DFT results

When Ca4Mg3 (R-3) is calculated with GGA-PBEsol, the formation energy is -0.06 eV per atom.

We ran HSE on the (11-20) facet of CNNb2Ta2 (P3m1) (6.2 Å film) and found that its work function is 3.30 eV.

When the (110) surface of CuInSn2 (P4/mmm) (6.8 Å film) is calculated with HSEsol, the work function is 4.32 eV.

When ordered Sc0.25In0.75N (R3m) is calculated with GGA-PBEsol, the calculated widest gap near the Fermi level is 0.398 eV and the calculated gap between filled and empty levels is 0.398 eV.

When a neutral O vacancy (site 2 of 4) in MgCu2P2O8 (C2) (52-atom cell) is calculated with r²SCAN, the largest shift of a host atom is 0.467 Å.

We ran r²SCAN on Al8Ga4La2PdPt (I4/mmm) (remark: doubtful: the k-mesh, or the interpolation on it, may be too coarse) and found that its lattice constant a is 6.066 Å and its lattice constant c is 16.42 Å.

When Co_Ru (site 1 of 2) in Ca2O7Ru2 (Imma) (1 in 8) is calculated with r²SCAN, the density of states within about 0.4 eV of the Fermi level is 0.263 states/eV per atom, the spin polarisation near the Fermi level is 34.91 % and the largest spin moment on one atom is 1.711 μB.

When O5Ti2V (C2/c) is calculated with HSE, the calculated widest gap near the Fermi level is 0.378 eV, the calculated gap between filled and empty levels is 0.378 eV and the largest spin moment on one atom is 2.383 μB.

When RuInSn (P4/mbm) is calculated with GGA-PBEsol, the lattice constant a is 6.358 Å, the lattice constant c is 5.879 Å, the density is 9.352 g/cm³, the mean distance to the nearest neighbour is 2.742 Å and the mean distance from Ru to its 10 nearest neighbours is 2.790 Å.

We ran GGA-PBEsol on Mg3Au2Zn2 (Cmmm) and found that its calculated band gap is 0.00 eV.

We ran SCAN+rVV10 on In_Sn in CoSnTi4 (P4/mcc) (1 in 4) and found that its density of states within about 0.4 eV of the Fermi level is 1.248 states/eV per atom.

We ran DD-RSH-CAM on P_Ge in spinel GeNi2O4 (1 in 8) (remark: doubtful: the moment doesn't fit the electron count, so bands are partly filled on this k-mesh) and found that its calculated widest gap near the Fermi level is 4.169 eV, its calculated gap between filled and empty levels is 0.000 eV, its net spin moment of the cell is 32 μB and its largest spin moment on one atom is 1.837 μB.

When the (110) facet of AuSb2Sn (I-42d) (9.0 Å film) is calculated with HSE, the electron affinity is 4.51 eV.

When LiP (P2_1/c) is calculated with r²SCAN, the lattice constant a is 5.599 Å, the lattice constant b is 4.948 Å, the lattice constant c is 10.24 Å, the density is 2.010 g/cm³, the mean distance to the nearest neighbour is 2.389 Å and the β of the conventional cell is 118.0 °. In experiments on it, a = 5.582, b = 4.94, c = 10.255 Å (on the paper's own axes) and the density is 2.022 g/cm³ (LiAs type, single crystal, X-ray density, X-ray diffraction).

We ran GW (G0W0 from r²SCAN) on neutral v_B in B4H16LiY (P-42m) (44-atom cell) and found that its calculated widest gap near the Fermi level is 4.837 eV and its calculated gap between filled and empty levels is 2.992 eV.

We ran GGA-PBEsol on the (010) facet of Al2Si2Sr3 (Immm) (4.8 Å film) and found that its work function is 2.48 eV.

We ran r²SCAN on NO3Sc3 (P2_1/m) and found that its lattice constant a is 5.951 Å, its lattice constant b is 3.143 Å and its lattice constant c is 8.727 Å.

When the (100) facet of BaPtSi3 (I4mm) (8.8 Å film) is calculated with GGA-PBEsol, the work function is 3.71 eV.

When the (010) facet of Ag2CdGeSeTe3 (Cm) (4.4 Å film) is calculated with HSE, the mean distance to the nearest neighbour is 2.571 Å, the distance between the film's outermost nuclei is 4.183 Å and the shortest distance between two atoms is 2.399 Å.

When Ga2LaZr2 (I4/mmm) is calculated with AM05, the density of states within about 0.2 eV of the Fermi level is 1.213 states/eV per atom.

We ran r²SCAN on neutral v_Ge in GeRh2SiSr (I4mm) (25-atom cell) and found that its mean outward shift of the defect site's first shell of neighbours is 0.046 Å and its largest shift of a host atom is 0.135 Å.

When the (110) surface of Ba4P2O (Cmce) (6.5 Å film) is calculated with r²SCAN, the ionization potential is 2.52 eV.

We ran MACE-MPA-0 (machine-learned potential) on Pt_Ta (site 2 of 2) in Se3Ta (P2_1/m) (1 in 8) (remark: doubtful: it includes the strain energy of another functional's geometry) and found that its substitution energy is 2.66 eV.

When P_Se (site 4 of 8) in a sheet of Hf3S2Se8Zr2 (6.25% P) is calculated with r²SCAN, the height between the outermost atoms is 3.251 Å, the mean distance from the doped site to its 3 nearest neighbours is 2.546 Å and the change in area per atom is -0.969 %.

We ran rev-vdW-DF2 on moncheite (PtTe2) and found that its density of states within about 0.4 eV of the Fermi level is 0.378 states/eV per atom.

We ran rVV10 on a 2D form of ReTe2 (P-1) (1 layer) and found that its electron affinity is 3.84 eV.

When neutral Te_S in Ca3STe2 (P6_3/mmc) (36-atom cell, from the pure elements) is calculated with SCAN+rVV10 (remark: doubtful: it includes the strain energy of another functional's geometry), the formation energy is 0.93 eV.

We ran HISS+SOC on the (010) facet of BaCd2Cs2Se4 (C2/m) (8.9 Å film) and found that its ionization potential is 4.70 eV.

When ScNi2Sb (P63/mmc) is calculated with EV93 (remark: doubtful: the average over energy may be far from the value at the Fermi level itself, and can even change the other way), the density of states within about 0.2 eV of the Fermi level is 0.665 states/eV per atom.

When Mo_Ti in NiTi2W (Fm-3m) (1 in 16) is calculated with SOGGA, the density of states within about 0.4 eV of the Fermi level is 0.719 states/eV per atom.

We ran WC on the (101) facet of Hf5InRu4 (P4/mmm) (9.4 Å film) (remark: doubtful: it includes the strain energy of another functional's geometry) and found that its surface energy is 2.65 J/m².

When Sb_Te (next to 6 Pb) in PbSeSnTe (R-3m) (1 in 8) is calculated with GGA-PBEsol (remark: doubtful), the substitution energy is 1.02 eV.